Computed values

DFT (LDA) run on Sr2PtCoSi2 (P-4m2) finished: mean atomic volume = 21.6 Å³ per atom
MS-B86bl run on Ti2MnIn (P4/mmm), at p = 8 GPa finished: mean atomic volume = 15.2 Å³ per atom
DFT-PBEsol run on CoIr6Al (P4/mmm) finished: mean atomic volume = 13.5 Å³ per atom
MACE-MPA-0 (machine-learned potential) run on Sr2HfTiO6 (P4/mmm), at p = 2.5 GPa finished: mean atomic volume = 13.1 Å³ per atom
DFT-PBEsol run on Au3Bi3Te5Se (Cm) (remark: doubtful: the cells may differ in a second way, such as a distortion that only some of them made, so their differences needn't come from the stated change) finished: mean atomic volume = 29.5 Å³ per atom
DFT-PBEsol run on SrSiS3 (Pm-3m) finished: mean atomic volume = 19.7 Å³ per atom
DFT-PBEsol run on Ni3FeS4 (I-42m) finished: mean atomic volume = 15.1 Å³ per atom
DFT-r2SCAN run on BaSrRu2O6 (P3m1) finished: mean atomic volume = 14.2 Å³ per atom
PET-MAD-S 1.6 (machine-learned potential) run on Mg2PSb3 (Cmc21) finished: mean atomic volume = 30.9 Å³ per atom
DFT-HSE06 run on V2C (P-3m1) finished: mean atomic volume = 10.5 Å³ per atom [experiment: V2C (Pbcn): volume 10.99 Å³/atom (diffraction)]
DFT-r2SCAN run on Cr4Mn3Ru (Pmmm) finished: mean atomic volume = 11.4 Å³ per atom
r2SCAN+SOC run on LaPt2SbAs (P4/nmm) finished: mean atomic volume = 21.3 Å³ per atom